Zr<sub>2</sub>PtS<sub>6</sub> (C2/m), pressure: 6 GPa by r2SCAN+D3(BJ) -> unit cell dimension a 12.62 angstrom, cell length b 3.559 angstrom, cell parameter along the c axis 7.799 angstrom, D<sub>calc</sub> 5.550 g/cm3, ⟨d<sub>NN</sub>⟩ 2.455 angstrom, average Zr-site bond length (6 nearest neighbors) 2.527 angstrom
Zr<sub>7</sub>Mo (I4/mmm) by EAM (force field) (remark: without LO-TO splitting) -> highest-frequency Γ mode without LO–TO splitting 205 cm⁻¹
Pb5Sn2Se2Te5 (R3m) by SevenNet-l3i5 (machine-learned potential) -> formation energy from the elements -0.42 eV per atom
B<sub>8</sub>P<sub>6</sub>SbAs (Amm2), -2.4% [001] uniaxial strain by TM -> electron band mass 0.30 m0
YPd (Cmcm) by optB88-vdW -> formation energy from the elements -0.99 eV per atom [observed: YPd (phase not stated): formation enthalpy = -190 kJ/mol (298 K, high temperature calorimetry)]
Ti<sub>2</sub>Ta<sub>2</sub>N<sub>3</sub> (I4/mmm) by PET-OMat-S (machine-learned potential) (remark: without LO-TO splitting) -> highest-frequency Γ mode without LO–TO splitting 664 cm⁻¹
double perovskite Ba2MgUO6, under biaxial strain of +3% in the (111) plane by PBEsol -> static dielectric constant κ 29.3
InGaTe<sub>2</sub> (P3m1) by HSE06+D3 -> calculated energy gap 0.98 eV
sinoite (disilicon dinitride oxide), [100], [001] shear strain component = +1.2% by r²SCAN -> energy difference ΔE with respect to the unstrained lattice 0.369 meV per atom, τ 0.766 GPa
Mg2ZnHgSSe3 (Pm), at 1 GPa by r²SCAN -> volume 24.8 Å³/atom
SrBiO<sub>3</sub> (P2<sub>1</sub>/c), -1.5% equibiaxial strain in (010) by r²SCAN -> volume 15.3 Å³/atom [observed: unstrained SrBiO3 (P21/c): volume = 15.38 Å³/atom (diffraction)]
Zr<sub>6</sub>RuRh (I4/mmm), -3.6% equibiaxial strain in (001) by PET-MAD-S 1.6 (machine-learned potential) -> energy difference ΔE with respect to the unstrained lattice 18.45 meV per atom, mean in-plane stress (negative in compression) -3.796 GPa
MnOs<sub>6</sub>Ga<sub>6</sub> (Immm) by r²SCAN -> net magnetic moment μ 0.69 μB/atom
BiTeSe<sub>3</sub> (P2<sub>1</sub>/m), pressure: 2 GPa by HSE06 -> calculated energy gap 0.00 eV
W<sub>3</sub>MoCu<sub>2</sub>Al<sub>10</sub> (P4/mmm) by HSE06 (remark: doubtful: the average over energy may be far from the value at the Fermi level itself, and can even change the other way) -> electronic DOS in a window of about ±0.4 eV centered on the Fermi energy 0.075 states/eV per atom
YLu<sub>5</sub>Ru<sub>4</sub>Ni<sub>2</sub> (I4/mmm) by r²SCAN -> volume 18.2 Å³/atom
Co2Al3 (P63/mmc), at 6 GPa by LDA -> electronic DOS in a window of about ±0.2 eV centered on the Fermi energy 0.750 states/eV per atom
Sc5InN6 (P2/m) by r²SCAN -> unit cell dimension a 5.557 angstrom, cell length b 3.213 angstrom, cell parameter along the c axis 7.848 angstrom, D<sub>calc</sub> 5.021 g/cm3, ⟨d<sub>NN</sub>⟩ 2.246 angstrom, lattice parameter β (conventional cell) 90.25 deg
CsRbPtC2 (P3m1) by LDA -> formation energy from the elements -0.03 eV per atom
TiAu<sub>3</sub> (Pm-3m) by r²SCAN -> formation energy from the elements -0.15 eV per atom
Sr<sub>3</sub>HgSb<sub>2</sub>O<sub>9</sub> (P-3m1) by LDA -> calculated energy gap 0.00 eV
octachloronaphthalene (C<sub>10</sub>Cl<sub>8</sub>) (P2<sub>1</sub>/c) by PET-MAD-S 1.6+D3(BJ) (machine-learned potential) -> volume 18.3 Å³/atom [observed: volume = 17.53 Å³/atom (100 K, diffraction)]
V5Pd (C2/m), -0.75% biaxial strain in the (001) plane by r²SCAN -> unit cell dimension a 9.353 angstrom, cell length b 3.020 angstrom, cell parameter along the c axis 5.966 angstrom, D<sub>calc</sub> 7.497 g/cm3, ⟨d<sub>NN</sub>⟩ 2.548 angstrom, shortest bond length from Pd to its first coordination sphere 2.636 angstrom
Co<sub>2</sub>PdNi<sub>4</sub> (I4mm) by MACE-MPA-0 (machine-learned potential) -> formation energy from the elements 0.04 eV per atom